Task: estimate the HSE12s result for orthorhombic TiNbMo3Al (#38).
Answer: cell volume per atom 15.6 Å3/atom

Task: estimate the MACE-MPA-0 (machine-learned potential) result for Sr6ZrO8 (Fm-3m) (+1.5% uniaxial strain along [111]).
Answer: cell volume per atom 18.0 Å3/atom

Q: What does HSE06 hybrid DFT give for tetragonal HfThI8 (#119)?
A: The lowest Γ-point phonon frequency excluding acoustic modes (imaginary reported as negative) is 15.80 cm^-1.

Q: What does PBEsol+DMFT give for Ni5SiAs (P4/mmm)?
A: The largest long-lived d-shell local moment in the paramagnetic state is 0.058 μB, the highest instantaneous on-site magnetic moment of the d electrons is 0.997 μB and the quasiparticle mass enhancement factor m*/mb is 1.331.

Q: What does DFT (PBEsol) give for YScCu2O2Te2 (P4mm)?
A: The cell volume per atom is 17.2 Å3/atom.

Q: What does PET-OMAD-S (machine-learned potential) give for KSr4 (R-3m) (remark: without LO-TO splitting)?
A: The highest phonon wavenumber at q = 0 (without LO–TO splitting) is 97 cm^-1.

Task: estimate the DFT (PBEsol) result for monoclinic Na2LaBiTeS3 (#6).
Answer: longitudinal sound velocity vl (polycrystalline) 3.643 km s⁻¹, transverse acoustic velocity vT in polycrystalline form 2.050 km s⁻¹ and θD^el 228.5 K

Task: estimate the DFT (PBEsol) result for monoclinic LuInO2F2 (#7).
Answer: ΔEf -2.91 eV per atom

Task: estimate the PBEsol+SOC result for ZrIrCoAl (F-43m) (-1.2% biaxial strain in the (001) plane).
Answer: total magnetic moment per atom 0.24 μB per atom

Q: What does r2SCAN meta-GGA give for Fe2MnPd (Cmmm) (remark: not the ground state; doubtful)?
A: The lowest Γ-point phonon frequency excluding acoustic modes (imaginary reported as negative) is 81.53 cm^-1.

Q: What does DFT (PBEsol) give for rhombohedral CdIn4P4S (#160)?
A: The lowest Γ-point phonon frequency excluding acoustic modes (imaginary reported as negative) is 35.67 cm^-1, the orientation-averaged phonon thermal conductivity at 300 K is 21.49 W/(m·K), the basal-plane (⊥ c) lattice thermal conductivity at T = 300 K is 23.76 W/(m·K) and the orientation-averaged phonon thermal conductivity at 300 K for isotopically pure material is 21.96 W/(m·K).

Q: What does DFT (PBEsol) give for tetragonal TiZn5Sb (#123)?
A: The bulk modulus B0 is 87 GPa.

Task: estimate the HSE06 hybrid DFT result for cubic K2SrOsO6 (#225).
Answer: theoretical Eg 2.14 eV

Q: What does N12 give for tetragonal TiRh4Al3 (#123)?
A: The density of states within about 0.2 eV of the Fermi energy is 0.522 states/eV per atom.

Task: estimate the MACE-MPA-0 (machine-learned potential) result for orthorhombic HgCd3S2Se2 (#25).
Answer: ΔEf -0.52 eV per atom

Q: What does PET-MAD-S 1.6 (machine-learned potential) give for Ga4Al (C2/m)?
A: The bulk modulus B0 is 58 GPa.

Task: estimate the DFT (PBEsol) result for rhombohedral Ba4SiGe (#166).
Answer: theoretical Eg 0.00 eV

Q: What does r2SCAN meta-GGA give for hexagonal TlBr2I (#194)?
A: The me* is 0.86 m_0.

Q: What does SCAN give for tetragonal Sc2GaAlN4 (#82)?
A: The theoretical Eg (direct) is 3.284 eV.

Task: estimate the DFT (PBEsol) result for VPdNi2Ge2 (P4mm) (at 15 GPa).
Answer: density of states within about 0.2 eV of the Fermi energy 0.852 states/eV per atom

Task: estimate the r²SCAN+D3(BJ) result for monoclinic ClBr (#14).
Answer: cell volume per atom 30.8 Å3/atom

Q: What does rSCAN give for cubic NiAu3In8 (#221) (remark: doubtful: it includes the strain energy of another functional's geometry)?
A: The ΔEf is -0.26 eV per atom.

Q: What does DFT (PBEsol) give for tetragonal KBSiS4 (#82)?
A: The ΔEf is -0.69 eV per atom.

Q: What does HSE06 hybrid DFT give for cubic PTO (#221)?
A: The ΔEf is -2.34 eV per atom.
In experiments on PbTiO3 (P4mm), the formation enthalpy is -1194 kJ/mol (298 K, Kubaschewski's thermochemical tables).

Q: What does r2SCAN meta-GGA give for tetragonal HfZrMoCu (#99)?
A: The cell volume per atom is 17.8 Å3/atom.

Task: estimate the rSCAN result for cubic Pt3Al.
Answer: density of states within about 0.2 eV of the Fermi energy 0.677 states/eV per atom and average Fermi velocity 4.054 10⁵ m/s

Task: estimate the DFT-LDA result for tetragonal Ti2NiAu (#99) (remark: without LO-TO splitting).
Answer: highest phonon wavenumber at q = 0 (without LO–TO splitting) 309 cm^-1

Q: What does DFT (PBEsol) give for AlVO4 (P2/c)?
A: The me* is 1.88 m_0.

Q: What does HSE06 hybrid DFT give for rhombohedral SrAg2PbCl6 (#148) (+1.5% uniaxial deformation along [1-100], cell otherwise fixed)?
A: The mean nearest-neighbour (NN) spacing is 2.717 Å, the minimum distance from Cl to its nearest neighbors is 2.664 Å and the longest Cl–neighbour distance in the first coordination sphere is 3.079 Å.

Q: What does r2SCAN meta-GGA give for monoclinic CaPb2Br5Cl (#8)?
A: The a is 17.29 Å, the lattice constant b is 4.412 Å, the c-axis length is 7.924 Å, the D_calc is 4.887 g/cc, the mean nearest-neighbour (NN) spacing is 2.903 Å and the cell angle beta (conventional cell) is 90.22 °.

Q: What does DFT-LDA give for orthorhombic Ca2RhNiZn (#44) (6 GPa)?
A: The theoretical Eg is 0.00 eV.

Q: What does MACE-MPA-0 (machine-learned potential) give for cubic VMnGa2 (#216)?
A: The lowest Γ-point phonon frequency excluding acoustic modes (imaginary reported as negative) is 116.9 cm^-1.